Computed values

Cd2Sn2PSb3 (C2) by DFT (LDA) (remark: doubtful: it includes the strain energy of another functional's geometry) -> heat of formation 0.0 eV/atom
SrNiMn$_{2}$ (R3m, No. 160) by hybrid DFT (HSE06) (remark: not the ground state) -> heat of formation 0.1 eV/atom
LiAlO2 (Pna21) by DFT (r2SCAN) -> heat of formation -3.0 eV/atom; vs expt.: LiAlO2 (P41212): formation enthalpy = -1190 kJ/mol (298 K, Kubaschewski's thermochemical tables)
Sr$_{4}$YSc$_{7}$O$_{16}$ (Pm, No. 6) by hybrid DFT (HSE06) (remark: doubtful: the cell isn't fully relaxed) -> heat of formation -3.5 eV/atom
Hg$_{2}$Cd$_{2}$Se$_{2}$TeS (P1, No. 1) by r²SCAN+D3(BJ) -> heat of formation -0.5 eV/atom
TiCuGaAl (Pmmm, No. 47) by DFT (LDA) -> heat of formation -0.4 eV/atom
LiCuGa$_{2}$Se$_{2}$S$_{2}$ (C2, No. 5) by r²SCAN+D3(BJ)-ATM -> heat of formation -0.9 eV/atom
BaAl$_{3}$Si (I4mm, No. 107) by DFT-PBEsol -> heat of formation -0.3 eV/atom
Al$_{4}$P$_{3}$As (P3m1, No. 156) by hybrid DFT (HSE06) -> heat of formation -0.7 eV/atom
Co$_{3}$Al$_{2}$B$_{2}$ (Cmmm, No. 65) by DFT (r2SCAN) -> heat of formation -0.3 eV/atom
Cd$_{2}$C$_{3}$ (C2/m, No. 12) by DFT (r2SCAN) -> heat of formation 0.8 eV/atom
Cs$_{2}$InScS$_{4}$ (P$\bar{3}$m1, No. 164) by PET-MAD-S 1.6 (machine-learned potential) -> heat of formation -1.6 eV/atom
Ta$_{5}$VC$_{3}$ (P3m1, No. 156) by AM05 (remark: doubtful: it includes the strain energy of another functional's geometry) -> heat of formation -0.6 eV/atom
LuZrCu2Ga2 (P-6m2) by hybrid DFT (HSE06) -> heat of formation -0.5 eV/atom
TaMoAs2 (Imm2) by DFT (LDA) -> heat of formation -0.5 eV/atom
ZrTiW$_{2}$Si$_{2}$ (P4mm, No. 99) by revTPSS -> heat of formation -0.5 eV/atom
Y$_{4}$HfZrP$_{6}$ (Cmmm, No. 65) by DFT-PBEsol (remark: doubtful: it relaxed to a cell whose proportions differ from the given one's by over 8%) -> heat of formation -1.6 eV/atom
Au$_{2}$CaSnS$_{3}$Te (Cm, No. 8) by PET-MAD-S 1.6 (machine-learned potential) -> heat of formation -0.6 eV/atom
Ti$_{4}$NiPt$_{3}$Ge$_{4}$ (P$\bar{4}$3m, No. 215) by MS2 (remark: doubtful: it includes the strain energy of another functional's geometry) -> heat of formation -0.8 eV/atom
Pb$_{3}$Si$_{5}$ (Pmm2, No. 25) by BEEF-vdW -> heat of formation 0.4 eV/atom
AlBF$_{4}$ (I$\bar{4}$2m, No. 121) by RPA@r²SCAN -> heat of formation -2.5 eV/atom
Al$_{2}$SiO$_{5}$ (Cmcm, No. 63) by WC (remark: doubtful: it includes the strain energy of another functional's geometry) -> heat of formation -2.9 eV/atom; vs expt.: Al2SiO5 (sillimanite, Pnma): formation enthalpy = -2587.8 kJ/mol, or -3.3525 eV/atom (298 K)
AcLuS3 (Cmcm) by MACE-MPA-0 (machine-learned potential) -> heat of formation -2.2 eV/atom
WRuAg$_{2}$ (I$\bar{4}$m2, No. 119) by DFT (LDA) (remark: doubtful: it includes the strain energy of another functional's geometry) -> heat of formation 0.5 eV/atom